We ran HSE06 on BeAg2SnS4 (I-4) and found that its theoretical minimum direct energy gap is 2.077 eV.
We ran r2SCAN on CuGaW2O6 (R3) (+1.6% biaxial strain in the (0001) plane) (remark: without LO-TO splitting) and found that its highest optical phonon frequency at Γ is 659 cm^-1.
We ran PBEsol on In2AlGaS2TeSe (Pm) and found that its static k value is 17.3.
We ran HSE06 on TiNb2V (F-43m) and found that its lowest zone-centre optic mode frequency (negative when imaginary) is -54.89 cm^-1.
When AgMnO2 (C2/m) is calculated with LDA (remark: not the ground state), the density of electronic states g(E) within roughly 0.2 eV on either side of the Fermi level is 0.245 states/eV per atom, the Fermi-surface average of v_F is 2.014 10⁵ m/s, the near-E_F spin polarization is -2.26 % and the largest local magnetic moment (spin contribution) is 3.524 Bohr magnetons.
When La2Au (Fm-3m) is calculated with LDA, the density of electronic states g(E) within roughly 0.2 eV on either side of the Fermi level is 1.905 states/eV per atom.
We ran PBEsol+U on MgVCl6 (R-3) and found that its net spin moment is 0.12 μB/atom.
When Hf3S4Se2 (Cm) is calculated with r2SCAN+rVV10 (remark: doubtful), the CBM effective mass is 0.58 m_0.
When NaScH4 (Cmcm) is calculated with PBEsol, the lowest zone-centre optic mode frequency (negative when imaginary) is -440.6 cm^-1.
When Sr3Sc2O5Te (P4/mmm) is calculated with r2SCAN, the volume per atom is 17.4 Å³/atom.
We ran r2SCAN+D3(BJ) on 1T-HfS2 (P-3m1) (+1.2% uniaxial strain along [1-100]) and found that its theoretical minimum direct energy gap is 2.186 eV.
When Ba2TlNbO6 (I4/m) is calculated with HSE06, the theoretical minimum direct energy gap is 3.888 eV, the Voigt–Reuss–Hill shear modulus is 18.69 GPa, the VRH-averaged elastic modulus E is 53.73 GPa, the elastic modulus C11 is 224.9 GPa, the elastic modulus C12 is 87.49 GPa and the elastic modulus C13 is 109.9 GPa.
We ran rev-vdW-DF2 on PtN2O2 (R-3m) and found that its volume per atom is 13.7 Å³/atom.
We ran PET-OMat-S (machine-learned potential) on La4SnGe3 (Cm) (-2% biaxial strain in the (010) plane) and found that its E(ε) − E(0) is 8.143 meV atom⁻¹ and its average in-plane stress (σ_xx + σ_yy)/2 (tensile > 0) is -2.191 GPa.
When Ba3Ga4O9 (R-3m) is calculated with SCAN+rVV10, the CBM effective mass is 0.25 m_0.
Experimentally, CaMoO4 (I41/a) has a band gap of 3.87 eV (powder, optical band gap). We ran RS-DDH on scheelite-type CaMoO4 and found that its theoretical E_g is 5.80 eV.
When C6N6O3 (P63/m) is calculated with LDA, the CBM effective mass is 2.80 m_0.
We ran PBEsol on Fe2GaV (Fm-3m) (-1.5% biaxial strain in the (001) plane) and found that its density of electronic states g(E) within roughly 0.2 eV on either side of the Fermi level is 0.170 states/eV per atom, its Fermi-surface average of v_F is 2.149 10⁵ m/s, its E(ε) − E(0) is 7.113 meV atom⁻¹ and its average in-plane stress (σ_xx + σ_yy)/2 (tensile > 0) is -6.813 GPa.
We ran vdW-DF-C09 on Sn5Ge4Si (Imm2) (at 2 GPa) and found that its volume per atom is 27.9 Å³/atom.
When W3MoSe8 (P-6m2) (+2.4% biaxial strain in the (0001) plane) is calculated with r2SCAN+rVV10 (remark: without LO-TO splitting), the highest optical phonon frequency at Γ is 347 cm^-1.
We ran PET-OMat-S (machine-learned potential) on TiPtSi (P6_3mc) and found that its E_form is -0.91 eV/atom.
When CH3Cl (Cmc2_1) is calculated with HSE06+D3, the lowest zone-centre optic mode frequency (negative when imaginary) is 57.60 cm^-1.
We ran LDA on SrCu2Se2 (P-3m1) and found that its lowest zone-centre optic mode frequency (negative when imaginary) is 41.60 cm^-1.
We ran PBEsol on NaNbF6 (Fm-3m) (on the lattice of InNbF6) and found that its theoretical minimum direct energy gap is 5.626 eV.
When YAl3O6 (R3) (+1.5% uniaxial strain along [0001]) is calculated with PBEsol, the static k value is 14.0.
When Sb2Al2N3P (P3m1) is calculated with WC, the density of electronic states g(E) within roughly 0.2 eV on either side of the Fermi level is 0.349 states/eV per atom.
We ran LDA on ScZrP2 (I4_1/amd) and found that its density of electronic states g(E) within roughly 0.2 eV on either side of the Fermi level is 0.356 states/eV per atom.
We ran PET-OMAD-S (machine-learned potential) on Cd3Hg3Se2S4 (Cm) and found that its bulk modulus is 56 GPa.
When Al2Si2SO5 (Cm) is calculated with r2SCAN, the theoretical E_g is 5.01 eV.
We ran r2SCAN on Sc2O2S (P-3m1) and found that its elastic modulus C13 is 98.02 GPa, its elastic modulus C33 is 251.9 GPa, its elastic modulus C44 is 96.29 GPa, its Poisson's ratio (Hill) is 0.273, its polycrystalline P-wave velocity is 8.257 km s⁻¹ and its polycrystalline shear wave velocity is 4.612 km s⁻¹.
When CaMg5P4 (P-3m1) (+1.6% biaxial strain in the (0001) plane) is calculated with r2SCAN, the E(ε) − E(0) is 4.945 meV atom⁻¹ and the average in-plane stress (σ_xx + σ_yy)/2 (tensile > 0) is 2.352 GPa.
When Zr6Al2GaC3 (C2/m) (-1% biaxial strain in the (001) plane) is calculated with optB88-vdW, the density of electronic states g(E) within roughly 0.4 eV on either side of the Fermi level is 0.420 states/eV per atom.